Calculated properties

When AsFeTi (P-62m) is calculated with PBEsol+DMFT at 600 K with a fixed double counting, paramagnetic, the paramagnet's gap by DMFT is 0.0 eV, the mass enhancement by DMFT is 2.84, the electronic heat capacity coefficient γ by DMFT, per formula unit is 45.2 mJ/(mol K²), the largest instantaneous local moment along one axis by DMFT is 1.99 μB and the lasting local moment by DMFT is 1.16 μB.

When ordered Hg<sub>0.5</sub>Cd<sub>0.5</sub>Se<sub>0.5</sub>S<sub>0.5</sub> (R3m) is calculated with AFQMC on cohesion (against r²SCAN+rVV10), the correction by AFQMC to the cohesive energy is -0.11 eV per atom.

We ran AFQMC on cohesion (against r²SCAN) on Na<sub>2</sub>O<sub>6</sub>SiTe (R3) and found that its correction by AFQMC to the cohesive energy is -0.01 eV per atom.

When CaSiSr (Pnma) is calculated with HSE, the calculated least direct gap is 0.84 eV.

When CdNaO<sub>2</sub>Rb (C2/c) is calculated with r²SCAN, the bulk modulus is 53 GPa.

We ran r²SCAN+DMFT at 600 K with a fixed double counting on Fe<sub>3</sub>Sn<sub>7</sub> (Im-3m) and found that its magnetic ions' share of the states at the poorer edge of the gap by DMFT, taken as 0 if there is no gap or a wide band sets it is 0.00 %.

We ran AFQMC on cohesion (with the RPA's size correction) on rock salt OZn and found that its cohesive energy by AFQMC is 3.74 eV per atom and its share of the cohesive energy that comes from correlation is 44 %. As measured, OZn (P63mc) has a cohesive energy of 174 kcal/mol (four-coordinate structure).

When OSZn<sub>2</sub> (I-42d) is calculated with r²SCAN, the net magnetic moment is 0.00 μB per atom.

When half-Heusler NiSbSc (F-43m) is calculated with the RPA on a second structure type (on r²SCAN's orbitals), the relative energy of the PbFCl-type form by the RPA is 162 meV per atom and the absolute RPA energy difference from the PbFCl-type form is 162 meV per atom.

When 2H-MoTe<sub>2</sub> (P6<sub>3</sub>/mmc) is calculated with HSE06, with r²SCAN's spin-orbit correction, the calculated band gap in the cell is 1.17 eV. Experiment gives it a band gap of 1.0 eV (2H).

When the (110) surface of NiRh3Zn4 (P4/mmm) (no spin) is calculated with r²SCAN, the work function is 4.83 eV.

We ran r²SCAN+rVV10 on CuAu2VTe4 (P-42m) and found that its formation energy is -0.19 eV per atom.

When MgO<sub>8</sub>V<sub>4</sub> (Imm2) is calculated with r²SCAN+U, the bulk modulus is 132 GPa.

When Pd5InAs (P4/mmm) is calculated with r²SCAN, the formation energy is -0.53 eV per atom.

We ran r²SCAN on rock-salt TiC (Fm-3m) and found that its mean surface energy of the equilibrium shape is 1.78 J/m², its share of the equilibrium shape on its main form of face is 100 %, its flatness of the equilibrium shape is 1, its elongation of the equilibrium shape is 1 and its formation energy of a 5 nm particle is -0.812 eV per atom. Experiment gives TiC (Fm-3m) a mean surface energy of 1.19 J/m² (face).

When NiAs-type NiSb is calculated with r²SCAN, the formation energy is -0.26 eV per atom. Experiment gives it a formation enthalpy of -66.2 kJ/mol (γ).

We ran r²SCAN on the (1 1 1) face of epsilon-NTi<sub>2</sub> and found that its work function is 4.17 eV.

When AgCrS<sub>4</sub>Ti (I2<sub>1</sub>2<sub>1</sub>2<sub>1</sub>) is calculated with HSE, the calculated least direct gap is 0.68 eV and the calculated band gap with spin-orbit coupling is 0.67 eV.

We ran r²SCAN on the (1 0 0) face of Pt<sub>2</sub>Si<sub>2</sub>Sm (P4/nmm) and found that its work function is 4.24 eV.

When delafossite AgAlO<sub>2</sub> (R-3m) is calculated with HSE, the calculated least direct gap is 4.16 eV.

When GeMoO<sub>4</sub> (I4<sub>1</sub>md) is calculated with r²SCAN, the largest atomic moment is 1.09 μB, the magnetisation is 0.37 T and the lead of parallel spins over the best other order is 9 meV per magnetic atom.

When Cs2V5O13 (I4mm) is calculated with the RPA on the spins' coupling (on r²SCAN+U's orbitals) (remark: too small to rank the orders), the lead of parallel spins by the RPA is -4 meV per magnetic atom.

When AuMgSb (F-43m) is calculated with r²SCAN, the bulk modulus is 79 GPa.

We ran r²SCAN on CdKLiO<sub>2</sub> (C2/m) and found that its shear modulus is 15 GPa and its Young's modulus is 42 GPa.